First-principles data

At the PBE+D3(BJ) level, AlAs₄B₃ in Imm2 shows a volume of 19.0 Å³/atom.
According to PBEsol, titania in C222₁ has a calculated smallest direct gap of 3.322 eV. In experiments on TiO2 (anatase, I41/amd), the smallest direct gap is 3.98 eV (experiment quoted from earlier work).
At the PET-MAD-S 1.6 (machine-learned potential) level, CrRe₂ in P3̄m1 (+1.2% biaxial strain in the (10-10) plane) shows an energy relative to the unstrained cell of 5.723 meV/atom and a mean in-plane stress, positive in tension of 5.343 GPa.
According to r²SCAN, Cu₁₀ScSr in P6/mmm has a density of states within about 0.4 eV of the Fermi level of 0.466 states/eV per atom.
According to r²SCAN, a sheet of SnTiS2Se2 (on the lattice of SnGeS2Se2) has a mean distance to the nearest neighbour of 2.517 Å, a height between the outermost atoms of 2.993 Å and a mean distance from the Ti site to its 6 nearest neighbours of 2.527 Å.
At the r²SCAN level, GeNi₃PtSi₃ in Pm (remark: doubtful: it includes the strain energy of another functional's geometry) shows an energy of formation of -0.46 eV/atom.
At the r²SCAN level, KNiPS4 in P42/mnm shows a volume of 26.5 Å³/atom.
At the r²SCAN level, Hf₃O₈W in Pmmm (+3% biaxial strain in the (001) plane, other dimensions held) (remark: doubtful: the average over energy may be far from the value at the Fermi level itself, and can even change the other way) shows a density of states within about 0.4 eV of the Fermi level of 0.417 states/eV per atom.